First-principles data

Task: estimate the r2SCAN+SOC result for CuGePTe (R3m, #160).
Answer: V/N 23 Å3/atom

Q: What does rVV10 give for Ti3TeSe (Cmcm)?
A: The V/N is 21 Å3/atom.

Q: What does PET-MAD-S 1.6+D3(BJ) (machine-learned potential) give for WSTe (R3m)?
A: The V/N is 21 Å3/atom.

Q: What does DFT (r2SCAN) give for ScAsSe (I4/mmm, #139)?
A: The V/N is 20 Å3/atom.

Task: estimate the hybrid DFT (HSE06) result for ordered In1.5Ga0.5O3 (R3, #146).
Answer: V/N 12 Å3/atom

Q: What does MACE-MPA-0 (machine-learned potential) give for Hf3SnH (hafnium tin hydride) (Pm-3m, #221)?
A: The V/N is 17 Å3/atom.

Q: What does DFT (r2SCAN) give for AlSbO4 (P2_1, #4)?
A: The V/N is 19 Å3/atom.

Task: estimate the DFT (PBEsol) result for 27R-SiC ((0001) in-plane biaxial strain of -0.8%).
Answer: V/N 10 Å3/atom
Experimentally, unstrained SiC (27-layer polytype, R3m) has a volume of 10.34 Å³/atom (diffraction).

Q: What does DFT (LDA) give for InNH2 (P3m1, #156)?
A: The V/N is 12 Å3/atom.

Q: What does DFT (PBEsol) give for ordered In0.75Ga0.25P0.75As0.25 (Amm2, #38)?
A: The V/N is 25 Å3/atom.

Q: What does DFT (r2SCAN) give for LaZrN2 (lanthanum zirconium nitride) (R-3m, #166)?
A: The V/N is 15 Å3/atom.

Q: What does PET-OMAD-S (machine-learned potential) give for the Ir-Cu-Al compound IrCu2Al4 (Cmmm, #65)?
A: The V/N is 14 Å3/atom.

Task: estimate the DFT (PBEsol) result for the Pd-In-Sn compound Pd3InSn2 (Cmmm, #65).
Answer: V/N 20 Å3/atom

Q: What does PET-MAD-S 1.6 (machine-learned potential) give for Mg3Te2Cl2 (I213)?
A: The V/N is 25 Å3/atom.

Task: estimate the DFT (PBEsol) result for Sn2Sb2Se5 (Cm, #8).
Answer: V/N 27 Å3/atom

Q: What does DFT (PBEsol) give for the Sc-Au-Ag compound ScAuAg (I4mm, #107)?
A: The V/N is 18 Å3/atom.